* CoFeMn₂V₂Ti₂ (No. 99), uniaxial strain ∥ [001]: +2%, transverse dimensions constant: PBEsol theoretical bandgap 0.00 eV
* Co₂FeMn (No. 44), +2.4% biaxial strain in (001), no Poisson relaxation: PBEsol theoretical bandgap 0.00 eV
* PtS₂ (No. 164), +1.6% biaxial strain in (0001), no Poisson relaxation: LDA theoretical bandgap 0.00 eV [measured: unstrained PtS2 (P-3m1): band gap = 0.95 eV (layer-type structure)]
* Ga₆As₃PSb₂ (No. 1), (001) plane strained biaxially by +3%: HSE06@PBE (remark: doubtful: the step to a band edge, which was taken from another method's bands, may not hold here) theoretical bandgap 0.00 eV
* SnS₂, nanosheet, uniaxially strained by +1.6% along a shortest lattice vector: HSE06@PBE theoretical bandgap 2.26 eV
* Ge5Si3 (Cm), +2% biaxial strain in the (001) plane: GFN1-xTB (tight binding) (remark: doubtful: the gap is so narrow that the bands may be crossed or inverted) theoretical bandgap 0.11 eV
* NbScCa₂O₆ (No. 123): HSEsol theoretical bandgap 2.49 eV
* rock salt PbSe, +1.6% biaxial strain in (001), no Poisson relaxation: PBE theoretical bandgap 0.51 eV [measured: unstrained PbSe (Fm-3m): band gap = 0.26 eV (295 K, optical absorption edge)]